Within r²SCAN+rVV10, the Br_i defect in Hg2Cd2ZnTe5 (I-4m2) is found to have a lattice volume expansion due to a single bromine interstitial of 24.4 Å³ and a ΔM_tot of the cell on adding one Br atom of 0.00 Bohr magnetons.
Lu2MgSe4 (Fd-3m) was studied in r2SCAN, where its ion-clamped dielectric constant (r²SCAN) equals 5.66.
Within r²SCAN+rVV10, gallium(III) sulfide (R-3c) is found to have a shear modulus of 34 GPa and a Young's modulus of 92 GPa.
A (110)-oriented surface of ThRhSi3 (I4mm) was studied in r2SCAN, where its electron work function equals 4.0 eV.
Ti3O4F (C2/m) was studied in r2SCAN, where its magnetic moment per atom equals 0.0 μ_B/atom.
Within r2SCAN, TiCrC2 (P63/mmc) is found to have a shear modulus of 191 GPa and a Young's modulus of 459 GPa.
The (021) surface of BaAs2O6 (C2/c) was studied in the study of adsorption in HSE06+D4 (starting from r²SCAN's structures), where its adsorption energy of hydrogen from HSE06 with the D4 dispersion correction equals -0.356 eV.
indium germanate (Fd-3m) was studied in the study of doping limits (r²SCAN, against HSE06's band edges), where its upper limit of the Fermi level under n-type doping, measured down from the CBM equals -0.88 eV, its E_F − E_V at the p-type doping limit equals 1.54 eV and its doping limit (lesser of n-type and p-type) equals -0.88 eV.
Within r²SCAN+rVV10, quasi-harmonic to first order, CaNi3Ga2 (P6/mmm) is found to have a r2SCAN-calculated average linear thermal expansivity at T = 300 K of 12.0 ×10⁻⁶ K⁻¹, a r2SCAN average linear TEC in the range 300–1000 K of 12.7 ×10⁻⁶ K⁻¹, a r2SCAN Grüneisen parameter γ at 300 K of 1.61 and a thermal pressure coefficient αK_T at 300 K calculated with r²SCAN of 4.28 MPa/K.
ReFe15Pt40 (P1) was studied in r2SCAN, where its E_f equals -0.2 eV atom⁻¹.
Within the study of a defect (r²SCAN, against HSE06's band edges), interstitial Ca in GeSi3O8 (P3221) is found to have a mid-gap defect formation energy in the most favourable chemical-potential limit of 2.17 eV and a ΔE_f of the interstitial (E_F at mid-gap, μ of the pure element) of -2.52 eV.
Within r²SCAN+U, perovskite Mn2FeSbO6 is found to have a ρ_calc of 5.88 g/cm³ and an energy above the convex hull of competing phases of 40 meV atom⁻¹. Experiment gives Mn2FeSbO6 (ilmenite type, R-3) a density of 5.63 g/cm³.
Within the study of adsorption in HSE06+D4 (starting from r²SCAN+rVV10's structures), a (110)-oriented surface of Al2SiTe (I-42d) is found to have an adsorption energy of hydrogen from HSE06 with the D4 dispersion correction of -0.17 eV.
Within r²SCAN+U, Ba3V2O8 (R-3m) is found to have an E_f of -3.1 eV atom⁻¹.
SmPd3Te4 (Pm-3n) was studied in r2SCAN, where its E_f equals -0.7 eV atom⁻¹.
A (010)-oriented surface of Cd2BeTe3 (Cmc21) was studied in r²SCAN+rVV10, where its surface energy σ equals 0.4 J/m^2.
Within r2SCAN, a (100)-oriented surface of Ag2SnSe3 (Cmc21) is found to have a surface energy σ of 0.2 J/m^2.
calcium manganese pyrophosphate (P-1) was studied in r²SCAN+U, where its E_f equals -2.8 eV atom⁻¹.
silver aluminum sulfide (P3m1) was studied in r2SCAN, where its volume per atom equals 18 Å³/atom. As measured, it has a volume of 18.14 Å³/atom (diffraction).
Pd4Cu3Sb (P4/mmm) was studied in r²SCAN+rVV10, where its E_f equals -0.2 eV atom⁻¹.
ilmenite-type TiSnO3 (R-3) was studied in r²SCAN+rVV10, where its volume per atom equals 15 Å³/atom.
α-manganese molybdate (element: O) was studied in r²SCAN+U, where its E_f(V_O) at the surface equals 4.38 eV.
Within r²SCAN+rVV10, MgCd2ZnSe4 (I-4) is found to have a shear modulus of 18 GPa and a Young's modulus of 49 GPa.
The (310) surface of Ti3Pd7 (C2/m) was studied in r2SCAN, where its electron work function equals 4.3 eV.
Within HSE06, the v_O^{0} defect in barium zincate (P3121) (O-rich regime) is found to have a ΔE_f of 4.5 eV.
Within the Bethe-Salpeter equation (on r²SCAN's bands, from HSE06's gap), KCd(CO3)F (P-6c2) (gap: HSE06) is found to have a first optically allowed excitonic transition energy (using the HSE06 bandgap) of 4.86 eV.
Within HSE06, zinc tetracyanoplatinate (P42/mcm) is found to have a computed smallest direct band-gap energy E_g,dir of 5.58 eV.
Sc5GeTe4 (C2/m) was studied in r2SCAN, where its volume per atom equals 25 Å³/atom.
Pb2TeSe (R-3m) was studied in HSE06, where its computed smallest direct band-gap energy E_g,dir equals 0.94 eV. Experimentally, PbSe0.5Te0.5 (alloy, Fm-3m) has a band gap of 0.3 eV (300 K, optical gap).
Ba5Ge2N6 (C2/c) was studied in r2SCAN, where its ion-clamped dielectric constant (r²SCAN) equals 5.98.
Na2Cu4S3 (C2/m) was studied in r2SCAN, where its volume per atom equals 16 Å³/atom. Measurements on it find a volume of 16.50 Å³/atom (diffraction).
Within r2SCAN, HoNi4Zn8 (I4/mmm) is found to have a bulk modulus K of 127 GPa.